First-principles data

1. EuTe (Fm-3m, no. 225): revPBE net magnetization 3.50 μB per atom
2. ZrCl4 (P2/c): PBE+D3(BJ) (remark: doubtful) atomic volume 27.6 Å3/atom; vs experimental value: volume 27.82 Å³/atom (diffraction)
3. ordered Hf0.5Zr0.5O2 (Pmmn, no. 59), (100)-oriented surface, 3.6 Å thin film: PBEsol surface energy per unit area 0.99 J m-2
4. HfTa2ZrSi4 (Pmm2, no. 25), neutral Hf-on-Ta antisite defect (site 1 of 2), supercell of 32 atoms: r2SCAN mean radial displacement of the defect's first coordination shell (positive outward) 0.041 Å, displacement d_max of the most displaced host atom 0.117 Å
5. Co (Fm-3m), (111) surface, 6.1 Å film: PBE (remark: doubtful) net magnetization 1.66 μB per atom
6. HgZrS3 (R-3c): MACE-MPA-0 (machine-learned potential) polycrystalline shear modulus in the Voigt-Reuss-Hill approximation 24.90 GPa, Hill Young's modulus E_H 67.12 GPa, C11 121.6 GPa, C12 64.04 GPa, C13 54.82 GPa, C33 85.21 GPa
7. polar orthorhombic ZrO2: MACE-MPA-0 (machine-learned potential) atomic volume 11.8 Å3/atom; vs experimental value: volume 11.28 Å³/atom (diffraction)
8. TaN (P-62m, no. 189), neutral Ta vacancy (6-fold site), tantalum-rich, 36 atoms/cell: PBEsol E_f 4.04 eV
9. Li2MgZrO4 (I-4m2, no. 119), (100)-oriented surface, 8.4 Å thin film: r2SCAN mean distance to the closest neighbouring atom 2.042 Å, film thickness t from the outermost nuclear positions 6.606 Å, minimum distance between any two atoms 1.984 Å
10. GaTe, sheet: PBEsol valence band maximum below the vacuum level 5.36 eV
11. Ta2VOs (Fm-3m, no. 225), neutral Os vacancy, supercell of 32 atoms: PBE DOS within ~0.4 eV of E_F 0.867 states/eV per atom
12. Ti2NbN3 (I4/mmm): PBE+rVV10L DOS within ~0.4 eV of E_F 0.427 states/eV per atom
13. AlVRe2 (F-43m, no. 216): PBEsol atomic volume 14.0 Å3/atom
14. ordered Ge1.5Si1.5N4 (R-3m, no. 166): revPBE formation enthalpy -0.31 eV atom⁻¹
15. Hf2NbTi5Si8 (Pmm2): r2SCAN a-axis length 3.635 Å, b lattice parameter 7.466 Å, unit-cell parameter c 9.192 Å
16. C49 TiSi2 (Cmcm, no. 63), (001)-oriented surface, 3.6 Å thin film: LDA DOS within ~0.2 eV of E_F 0.758 states/eV per atom
17. TiO2(B) (C2/m, no. 12), (100)-oriented surface, 5.8 Å thin film: Buckingham (force field) (remark: doubtful) surface energy per unit area 1.13 J m-2; vs experimental value: TiO2 (rutile, P42/mnm): mean surface energy 2.2 J/m² (anhydrous surface)
18. Si7Ge6Sn (Cm, no. 8), neutral H interstitial defect, relative to the pure elements, supercell of 42 atoms: PET-OMat-S (machine-learned potential) E_f 1.10 eV
19. ordered Mg0.5Zn0.5O (R-3m, no. 166), neutral Mg vacancy, biaxially strained by -1.5% in the (0001) plane ({111} in cubic notation), cell of 28 atoms: PBEsol mean radial displacement of the defect's first coordination shell (positive outward) 0.169 Å, displacement d_max of the most displaced host atom 0.174 Å
20. rock-salt LiCl (Fm-3m, no. 225): LDA atomic volume 15.5 Å3/atom; vs experimental value: volume 17.00 Å³/atom (diffraction)
21. In2GaAlN4 (Pm, no. 6), neutral Al-on-Ga antisite defect, relative to the pure elements, supercell of 32 atoms: LDA (remark: doubtful: it includes the strain energy of another functional's geometry) E_f -1.81 eV
22. MnNbAs2 (P-3m1), (10-10) surface, 12.4 Å film: PBEsol DOS within ~0.2 eV of E_F 0.735 states/eV per atom, spin polarization near E_F -24.06 %, largest local spin magnetic moment μ_spin 3.357 μ_B
23. ordered Hf0.5Zr0.5C (P4/nmm, no. 129), (100)-oriented surface, 8.2 Å thin film: PBE work function φ 3.66 eV
24. K2AgBiSb2 (P-4m2, no. 115), Bi-site Ge, site fraction 1/4: PBEsol a-axis length 5.003 Å, unit-cell parameter c 7.822 Å, mean dopant-site bond length (CN = 4) 2.723 Å, change in average atomic volume -1.112 %
25. cuprite (Cu2O), Cu-site Cd, site fraction 1/16: PBE calculated widest gap in the density of states around E_F 0.345 eV, calculated HOMO-LUMO energy gap ΔE_HL 0.000 eV; vs experimental value: undoped Cu2O (Pn-3m): band gap 2.1 eV (direct)
26. Y2Ni2Ge, (100) film, about 8 Å thick (on the ordered crystal's own axes), with Cu for the outermost Ni: PBEsol mean distance to the closest neighbouring atom 2.587 Å, vertical distance between the top and bottom atoms 6.169 Å, minimum distance d_min from a substitution site to any atom in the rest of the slab 2.534 Å
27. CuPt-ordered GaP0.5As0.5, (11-20)-oriented surface, 4.0 Å thin film: PBE valence band maximum below the vacuum level 4.97 eV
28. bcc Au, (111)-oriented surface, 17.8 Å thin film: EAM (force field) surface energy per unit area 0.99 J m-2; vs experimental value: Au (Fm-3m): mean surface energy 1.4 J/m² (solid-vapor)
29. Al2GeSiO7 (Cm, no. 8), (010)-oriented surface, 11.8 Å thin film: PBEsol surface energy per unit area 1.74 J m-2
30. BaSrHf2O6 (P4/mmm): r2SCAN atomic volume 14.1 Å3/atom
31. B-Ta2O5, (001)-oriented surface, 5.4 Å thin film: PET-OMAD-S (machine-learned potential) surface energy per unit area 1.64 J m-2
32. Ga2O3 (R-3, no. 148), (11-20)-oriented surface, 7.6 Å thin film: r2SCAN+D4 surface energy per unit area 1.57 J m-2